Calculated properties

| Crystal | Space group | System | Method | Remark | Highest zone-center phonon frequency [cm⁻¹] | measured |
|---|---|---|---|---|---|---|
| S6 Si1 Zn4 | Cc, monoclinic | - | SevenNet-l3i5 (machine-learned potential) | without LO-TO splitting | 546 | - |
| ordered AlP0.5As0.5 | P3m1, trigonal | biaxially strained by +1% in the (0001) plane | GFN1-xTB (tight binding) | without LO-TO splitting | 384 | - |
| Bi1 Hf2 K1 O6 | P4/mmm, tetragonal | - | MACE-MPA-0 (machine-learned potential) | without LO-TO splitting | 772 | - |
| Cd2 In1 O2 Sb1 | I4/mmm, tetragonal | - | MACE-MPA-0 (machine-learned potential) | without LO-TO splitting | 370 | - |
| Co9 Fe2 Mn1 | P4/mmm, tetragonal | - | MEAM (force field) | without LO-TO splitting | 278 | - |
| Sn3 Y1 | Pm-3m, cubic | - | r2SCAN | without LO-TO splitting | 147 | - |
| Ga2 Ge1 O7 Si1 | Cm, monoclinic | - | MACE-MPA-0 (machine-learned potential) | without LO-TO splitting | 1001 | - |
| O6 Si2 Ti1 | C222, orthorhombic | at p = 6 GPa | MACE-MPA-0 (machine-learned potential) | without LO-TO splitting | 1169 | - |
| 2H-copper gallium oxide | P63/mmc, hexagonal | - | PBEsol+D3(BJ) | without LO-TO splitting | 778 | CuGaO2 (rhombohedral delafossite, R-3m): highest zone-centre phonon 729 cm⁻¹ (Raman spectroscopy) |
| Si5 Sn1 | Imm2, orthorhombic | biaxially strained by -3% in the (001) plane | PET-OMAD-S (machine-learned potential) | without LO-TO splitting | 507 | - |
| WMo2 | Fmmm | +1.5% biaxial strain in the (001) plane | PBE | without LO-TO splitting | 232 | - |
| Se2 Ta1 Zr1 | P-6m2, hexagonal | - | rev-vdW-DF2 | without LO-TO splitting | 285 | - |
| Cu1 Mg1 P2 Sr1 | P3m1, trigonal | - | MACE-MPA-0 (machine-learned potential) | without LO-TO splitting | 330 | - |
| B1 lead telluride | - | under uniaxial strain of +1.5% in the [111] direction, other dimensions fixed | CHGNet 0.3.0 (machine-learned potential) | without LO-TO splitting | 34 | unstrained PbTe (Fm-3m): highest zone-centre phonon 31.7 cm⁻¹ (a transverse optical mode, at 300 K) |
| B2 Co3 Zr1 | P6/mmm, hexagonal | -1% uniaxial strain parallel to [11-20] | r2SCAN | without LO-TO splitting | 659 | - |
| Co2 Fe1 Ni1 | Cmmm, orthorhombic | - | EAM (force field) | without LO-TO splitting | 314 | - |
| N2 Sc1 Y1 | P4/mmm, tetragonal | - | r2SCAN | without LO-TO splitting | 538 | - |
| Cd1 Pb1 S2 | P-4m2, tetragonal | keeping the CdHgS2 lattice | r2SCAN | without LO-TO splitting | 315 | - |
| 1T-tin diselenide | P-3m1, trigonal | at p = 4 GPa | LDA | without LO-TO splitting | 242 | - |
| In4AlSb5 | I-4 | - | SevenNet-0 (machine-learned potential) | without LO-TO splitting | 265 | - |
| MoSe2 | - | sheet, +2% biaxial strain in its plane | Stillinger-Weber (force field) | without LO-TO splitting | 404 | - |
| Ag2 H6 O10 S1 Se1 | P1, triclinic | - | PBEsol | without LO-TO splitting | 3168 | - |
| ordered In0.5Ga0.5P | P-4m2, tetragonal | keeping the InGaAs2 lattice | PBE | without LO-TO splitting | 278 | unstrained In0.5Ga0.5P (alloy, F-43m): highest zone-centre phonon 372 cm⁻¹ (infrared transmission) |
| Cl8 Sc1 V1 | P2, monoclinic | - | PBE+D3(BJ) | without LO-TO splitting | 441 | - |